Computed values

r²SCAN+rVV10 predicts that the (0001) surface of 2H-WS2 in P63/mmc (ending in S over W, from the bulk band edges) has an ionization energy of 5.3 eV. In the lab, WS2 (R3m) shows an ionisation energy of 5.74 eV (film, 1 layer).

r²SCAN+U predicts that the SrZnCrP2O8(-111) surface in P-1, No. 2 (terminated by Zn (out of ZnO) over O (out of ZnO) and O, from the bulk band edges) has an ionization energy of 4.5 eV.

DFT-HSE06 gives the BiCaS2F(001) surface in P4/nmm, No. 129 (terminated by S over Bi, from the bulk band edges) an ionization energy of 5.3 eV.

DFT-HSE06 gives the BaNb2O11P2(0001) surface in R-3c, No. 167 (terminated by a half-occupied layer of Ba over O, from the bulk band edges) an ionization energy of 6.2 eV.

DFT-r2SCAN predicts that the Zn2GeSiP4(110) surface in I-4, No. 82 (terminated by ZnGeP2 over ZnSiP2, from the bulk band edges) has an ionization energy of 5.5 eV.

DFT-r2SCAN gives the spinel Ge3N4(111) surface (terminated by a half-occupied layer of Ge over 4 N, from the bulk band edges) an ionization energy of 6.0 eV.

DFT-r2SCAN gives the Nb2CaO6(010) surface in C2/m, No. 12 (terminated by Nb2CaO6 over Nb2CaO6, from the bulk band edges) an ionization energy of 7.1 eV.

DFT-HSE06 predicts that the Ga2GeS(101) surface in I-42d, No. 122 (terminated by a half-occupied layer of Ga over Ge, Ga and Ge, from the bulk band edges) has an ionization energy of 5.1 eV.

DFT-HSE06 gives the Sr2NF(210) surface in Fd-3m, No. 227 (terminated by Sr over Sr2N2F2, from the bulk band edges) an ionization energy of 2.8 eV.

DFT-HSE06 gives the TiCa2O4(103) surface in I4/mmm, No. 139 (terminated by a half-occupied layer of O over Ca, from the bulk band edges) an ionization energy of 7.1 eV.

DFT-HSE06 predicts that the (110) surface of AgAlO2 in Pna21 (ending in Ag over Ag and O, from the bulk band edges) has an ionization energy of 6.2 eV.

DFT-r2SCAN predicts that the Sc2MnS4(100) surface in Fd-3m, No. 227 (terminated by a half-occupied layer of Mn over Sc2S4, from the bulk band edges) has an ionization energy of 5.8 eV.

DFT-r2SCAN gives the (010) surface of SrTa2O6 in C2/m (ending in SrTa2O6 over SrTa2O6, from the bulk band edges) an ionization energy of 7.0 eV.

DFT-HSE06 gives the (0001) surface of BaCo2(PO4)2 in R-3 (ending in Co over 3 O, from the bulk band edges) an ionization energy of 7.0 eV.

DFT-HSE06 predicts that the SnGa2O4(120) surface in Ama2, No. 40 (terminated by a half-occupied layer of O over O and Ga, from the bulk band edges) has an ionization energy of 7.2 eV.

DFT-HSE06 gives the (0001) surface of Ba2SrWO6 in R-3 (ending in half a plane of Sr over Ba, from the bulk band edges) an ionization energy of 4.1 eV.

DFT-HSE06 gives the MgCaBaF6(10-12) surface in P-31c, No. 163 (terminated by F over 2 F, from the bulk band edges) an ionization energy of 9.8 eV.

DFT-HSE06 gives the (100) surface of Ca3Si8P14 in P21/c (ending in P over P, P and 2 Si, from the bulk band edges) an ionization energy of 5.5 eV.

DFT-HSE06 gives the (100) surface of CaGe4O9 in C2 (ending in O over Ge (out of GeO), O (out of GeO) and O, from the bulk band edges) an ionization energy of 9.3 eV.

DFT-HSE06 gives the ZnMgSe2(110) surface in Pmn21, No. 31 (terminated by ZnMgSe2 over ZnMgSe2, from the bulk band edges) an ionization energy of 6.6 eV.

DFT-HSE06 predicts that the V3SrO7(100) surface in Pnma, No. 62 (terminated by Sr over 2 O, O and 2 V, from the bulk band edges) has an ionization energy of 4.1 eV.

r²SCAN+rVV10 predicts that the In3AsSe2S(010) surface in Pmn21, No. 31 (terminated by InAs over InS, from the bulk band edges) has an ionization energy of 4.8 eV.

r²SCAN+U gives the Mn2DyO5(010) surface in Pbam, No. 55 (terminated by Mn over O, from the bulk band edges) (remark: 4f levels left out) an ionization energy of 5.7 eV.

r²SCAN+U gives the V2Gd5O12(100) surface in C2, No. 5 (terminated by 2 Gd over 4 O, from the bulk band edges) an ionization energy of 3.0 eV.